With r²SCAN, we obtain for Ru2CoPt4Al in P4/mmm (remark: not the ground state) an energy of formation of -0.24 eV per atom.

Calculations on C$_{5}$H$_{3}$Cl$_{2}$HgI$_{2}$As in C2/c with r2SCAN+D3(BJ) yield an energy of formation of -0.10 eV per atom.

Calculations on Mg$_{2}$GdAg in I4/mmm (under 1.5 GPa) with HSE06 yield a density of states within about 0.4 eV of the Fermi level of 0.391 states/eV per atom and a largest spin moment on one atom of 7.399 μB.

With r²SCAN, we obtain for CsCl-type scandium phosphide a volume of 17.6 Å³ per atom. When ScP (Fm-3m) is measured, the volume is 18.74 Å³/atom (diffraction).

With PBEsol, we obtain for La$_{2}$RhNiB$_{2}$N$_{2}$ in P-4m2 (remark: without LO-TO splitting) a top optical phonon of 985 cm⁻¹.

Calculations on Zr$_{3}$Bi$_{2}$Sn in Cmcm with PET-OMAD-S (machine-learned potential) yield a shear modulus (Hill average) of 51.85 GPa, a Young's modulus (Hill average) of 130.3 GPa, a Poisson's ratio (Hill average) of 0.256, a longitudinal speed of sound in a polycrystal of 4.125 km/s, a transverse speed of sound in a polycrystal of 2.361 km/s and an elastic Debye temperature of 270.4 K.

With RPA@r2SCAN, we obtain for YGaN$_{2}$ in R-3m an energy of formation of -0.94 eV per atom.

Calculations on CoIrNiSi$_{6}$ in P3m1 with MACE-MPA-0 (machine-learned potential) yield a volume of 14.0 Å³ per atom.

Calculations on Sr3Al2O6 in R-3c with MACE-MPA-0 (machine-learned potential) yield a lowest optical phonon at the zone centre (negative if imaginary) of 52.83 cm⁻¹.

With CAM-B3LYP, we obtain for pyrite-type cobalt phosphosulfide a computed band gap of 4.77 eV. In the lab, CoPS (pyrite-type derivative, tetragonal) shows a band gap of 0.4 eV (298 K).

Calculations on Mg$_{4}$IrAuIn$_{2}$ in P-6m2 with optB88-vdW yield a density of states within about 0.2 eV of the Fermi level of 0.378 states/eV per atom.

Calculations on hcp Al in P63/mmc with GW (G0W0@PBEsol) yield a density of states within about 0.2 eV of the Fermi level of 0.410 states/eV per atom and a mean Fermi velocity of 14.74 10⁵ m/s.

Calculations on GdCu2O4 in I41/a with PBEsol yield a net moment of 1.12 μB per atom.

Calculations on Y$_{3}$As$_{2}$ in R-3m with MACE-MPA-0 (machine-learned potential) yield a bulk modulus of 58 GPa.

With HSE06, we obtain for Ca$_{2}$GeSe$_{4}$ in P2$_{1}$/m a density of 4.208 g/cm³, a mean distance to the nearest neighbour of 2.523 Å, a lattice constant a of 6.870 Å, a lattice constant b of 7.015 Å, a lattice constant c of 8.029 Å and a β of the conventional cell of 107.1 °.

With LAK, we obtain for TaP (tantalum phosphide) in I4$_{1}$md (+0.8% axial strain in the [110] direction) a volume of 16.2 Å³ per atom.